Calculated properties

At the HSE level, hexagonal SnNa6S4 [P6_3mc] (remark: doubtful: it includes the strain energy of another functional's geometry) shows an E_f of -0.9 eV per atom.

At the GGA-PBEsol level, tetragonal RuMo8 [I4/mmm] shows a bulk modulus K of 282 GPa.

At the SevenNet-l3i5 (machine-learned potential) level, orthorhombic YSiNO2 [Imma] shows a mean atomic volume of 10 Å³ per atom. Measurements on YSiNO2 (Cmcm) find a volume of 12.95 Å³/atom (diffraction).

At the HSE06+D3 level, triclinic C27H20OS2 [P-1] shows a mean atomic volume of 10 Å³ per atom.

At the GGA-PBEsol level, monoclinic PbZnCdO4 [P2/m] (cell parameters taken from CdZnSnO4) shows a median optical transition energy E_med of 5.733 eV.

According to r²SCAN, rhombohedral Sn4SO7 [R3] has a median optical transition energy E_med of 7.048 eV.

According to HSE, tetragonal Nb9AsO25 [P4/n] has a mean atomic volume of 13 Å³ per atom.

According to DFT-LDA, cubic NbTaSrBaO6 [F-43m] has a mean atomic volume of 13 Å³ per atom.

According to HSE, tetragonal Pd6RuCr [P4/mmm] (remark: doubtful) has a mean atomic volume of 15 Å³ per atom.

At the GGA-PBEsol level, orthorhombic Ag3Ni5 [Fmmm] shows a net magnetic moment μ of 0.3 Bohr magnetons per atom.

At the SOGGA level, cubic RhCdTe [F-43m] (remark: without LO-TO splitting) shows an ω_max(Γ) of 160 cm-1.

At the OFR2 level, cubic CuMn2Si [F-43m] (remark: doubtful: the cells may be in different spin or electronic states, so their differences needn't come from the stated change) shows a net magnetic moment μ of 0.9 Bohr magnetons per atom.